We ran LDA on Al3B5N8 (space group P3m1) (remark: doubtful: it includes the strain energy of another functional's geometry) and found that its formation energy is -0.84 eV/atom. We ran PET-OMAD-S (machine-learned potential) on ordered Al0.5Ga0.5P (space group F-43m) and found that its volume is 20.3 A^3/atom. When Sr2RuSnO6 (space group I4/m) (+1.6% equibiaxial strain in (001)) is calculated with PBEsol, the cell parameter a is 5.676 Å, the lattice constant c is 8.030 Å, the calculated density is 6.303 g cm⁻³, the mean nearest-neighbour (NN) spacing is 2.115 Å, the shortest Sn–X distance (X in the first shell) is 2.058 Å and the longest center-to-vertex distance in the Sn coordination polyhedron is 2.075 Å. When tungsten disulfide (WS2) (space group P63/mmc) (with the lattice vectors of WSe2) is calculated with rVV10, the lowest Γ-point phonon frequency excluding acoustic modes (imaginary reported as negative) is 11.91 cm⁻¹. We ran MACE-MPA-0 (machine-learned potential) on tetragonal dimolybdenum nitride (uniaxial [100] strain of +1.5%, laterally clamped) and found that its strain energy per atom is 4.788 meV atom⁻¹ and its uniaxial stress (tension positive) is 8.100 GPa. When LaYTa2O8 (space group P2) (+1% equibiaxial strain in (010)) is calculated with PBEsol, the cell parameter a is 5.250 Å, the lattice constant b is 5.499 Å, the lattice constant c is 5.433 Å, the calculated density is 7.655 g cm⁻³, the mean nearest-neighbour (NN) spacing is 2.000 Å and the shortest Ta–X distance (X in the first shell) is 1.875 Å. When tetragonal SrTiO3 (space group I4/mcm) is calculated with PET-OMat-S (machine-learned potential) (remark: without LO-TO splitting), the ω_max(Γ) is 791 cm⁻¹. In the lab, SrTiO3 (cubic perovskite, Pm-3m) shows a highest zone-centre phonon of 546 cm⁻¹ (earlier experimental reports). When BePbSeS (space group Pmm2) is calculated with LDA, the formation energy is -0.46 eV/atom. We ran PBEsol on CeLaCo2Si2 (space group P4mm) (biaxially strained by +1% in the (001) plane, cell otherwise fixed) (remark: doubtful) and found that its D(E) averaged from about 0.2 eV below to about 0.2 eV above E_F is 1.281 states/eV per atom and its spin polarization around the Fermi energy is 72.17 %. When CeNi5 (space group P6/mmm) (relaxed at 12 GPa from orthorhombic Cccm) is calculated with r²SCAN, the D(E) averaged from about 0.4 eV below to about 0.4 eV above E_F is 0.944 states/eV per atom, the spin polarization around the Fermi energy is -37.66 % and the maximum site-projected spin moment is 0.354 μ_B. When PtCuAl2 (space group P2/m) (-3% equibiaxial strain in (001)) is calculated with PBEsol, the calculated VBM–CBM gap is 0.00 eV. When AgCuIn4 (space group I422) (+3% [001] uniaxial strain) is calculated with LDA, the volume is 19.7 A^3/atom. We ran PBE on a nanosheet of AuGaSSe (remark: doubtful) and found that its vacuum work function is 5.43 eV. We ran PBEsol on Cu3Mn (space group Pmmm) (+3% biaxial strain in the (001) plane, other dimensions held) (remark: doubtful) and found that its strain energy per atom is 18.97 meV atom⁻¹. When FePtNi2 (space group P2/m) is calculated with SevenNet-0 (machine-learned potential), the Hill-averaged shear modulus G_H is 56.47 GPa, the VRH-averaged elastic modulus E is 152.8 GPa, the isotropic Poisson ratio (VRH) is 0.353, the longitudinal sound speed in the polycrystalline material is 4.493 km s⁻¹, the shear sound speed (polycrystalline) is 2.143 km s⁻¹ and the θ_D from the mean sound velocity is 309.7 K. When V3Si (space group P63/mmc) is calculated with r²SCAN, the volume is 13.1 A^3/atom. In the lab, V3Si (Pm-3n) shows a volume of 13.24 Å³/atom (diffraction).